C12H22CdCl2N4S2 (P-1): theory against experiment

Volume
- calculated, r2SCAN+rVV10: 10.37 Å³/atom
- expt.: 10.82 Å³/atom (293 K, diffraction)